We ran PET-MAD-S 1.6+D3(BJ) (machine-learned potential) on Sb4S3Te3 [Cm] and found that its E_form is -0.24 eV per atom.

We ran r2SCAN on cubic RbBH4(001) [#216] (7.0 Å film) and found that its IP is 6.88 eV.

We ran HSE06@PBE on GaAl4P5(100) [#44] (3.9 Å film) and found that its E_vac − E_CBM is 3.51 eV.

We ran PBE+D3(BJ) on a Sb atom occupying a Cu lattice site (Sb_Cu) in CuSnO2 [#99] (1 in 8) and found that its DOS near EF (about ±0.4 eV) is 0.273 states/eV per atom.

We ran r2SCAN on WRuN(100) [#129] (5.7 Å film) (remark: doubtful: the cells may differ in a second way, such as a distortion that only some of them made, so their differences needn't come from the stated change) and found that its DOS near EF (about ±0.2 eV) is 0.808 states/eV per atom.

When NbWMo(100) [#42] (6.4 Å film) is calculated with LDA (remark: doubtful: it includes the strain energy of another functional's geometry), the surface energy per unit area is 3.98 J/m^2.

We ran GLLB-SC on MoSeTe [P63mc] and found that its effective mass of electrons is 0.54 m₀.

When the (110) surface of stishovite (SiO2) [P42/mnm] (9.0 Å film) is calculated with LDA, the calculated bandgap energy is 3.46 eV. As measured, bulk SiO2 (P42/mnm) has an optical gap of 8.75 eV (single crystal, 290 K, optical absorption threshold).

We ran rVV10 on a two-dimensional crystal of WReS3Te [#11] (3 layers) and found that its cleaving energy is 0.48 J/m^2.

We ran r2SCAN on a two-dimensional crystal of NbSeTe [#164] (3 layers) (remark: doubtful) and found that its work function is 5.47 eV.

We ran GFN1-xTB (tight binding) on Al4As2PSb [#6] and found that its atomic volume is 22.3 A^3/atom.

We ran PBE on a neutral Ti-on-Hf antisite defect (Ti_Hf) in HfTiS4 [#7] (24-atom cell, from the pure elements) and found that its energy of formation is 1.01 eV.

We ran LDA (VWN) on a two-dimensional crystal of AlCl3 [#12] (2 layers) and found that its calculated bandgap energy is 5.18 eV.

We ran PET-MAD-S 1.6 (machine-learned potential) on a neutral La vacancy in La2BiO2 [I4/mmm] (25-atom cell, from the pure elements) and found that its energy of formation is 6.30 eV.

When PtCoO2 delafossite(11-20) (5.6 Å film) is calculated with PBEsol, the work function is 4.92 eV.

When Pt3Au(001) [#15] (9.1 Å film) is calculated with PBEsol, the DOS near EF (about ±0.2 eV) is 1.283 states/eV per atom.